## MnTiN₂ (space group P2/c)
r2SCAN results
volume per atom: 10.0 Å³/atom

## LiDy2TaO6 (space group P21/c)
r2SCAN+rVV10 results
volume per atom: 11.6 Å³/atom

## Hg3In6P5S4 (space group I-4m2)
PBEsol results
volume per atom: 25.8 Å³/atom

## MnSi₂CN₂ (space group P6₃mc)
r2SCAN results
volume per atom: 10.6 Å³/atom

## (SF3)(BF4) (space group P3)
r2SCAN+rVV10 results
volume per atom: 13.3 Å³/atom
measured: (SF3)(BF4) (Pnma): volume = 13.77 Å³/atom (diffraction)

## LiMgMn₂GeAs (space group P4/nmm)
r2SCAN results
volume per atom: 17.8 Å³/atom

## Mg6AgZn3 (space group P63mc)
r2SCAN results
volume per atom: 19.3 Å³/atom

## CsRb₂Ag₂GaS₄ (space group P2₁/c)
r2SCAN+rVV10 results
volume per atom: 30.6 Å³/atom

## LiNbB₄ (space group Immm)
PBEsol results
volume per atom: 8.8 Å³/atom

## Hg2ZnTe3 (space group Imm2)
r2SCAN results
volume per atom: 32.9 Å³/atom

## NaLi₇Zn₄Se₄S₄ (space group P3m1)
r2SCAN results
volume per atom: 18.4 Å³/atom

## PbCuOSe (space group P4/nmm)
PBEsol results
volume per atom: 18.9 Å³/atom

## Li2In3Sn3 (space group Imm2)
r2SCAN results
volume per atom: 27.7 Å³/atom

## inverse perovskite Ti₃InN, spin-restricted
r2SCAN results
volume per atom: 14.6 Å³/atom

## In₃PS₄ (space group I4̄3m)
r2SCAN results
volume per atom: 26.6 Å³/atom

## BaZnOS (space group Cmcm)
r2SCANh results
volume per atom: 19.5 Å³/atom
measured: volume = 19.47 Å³/atom (240 K, diffraction)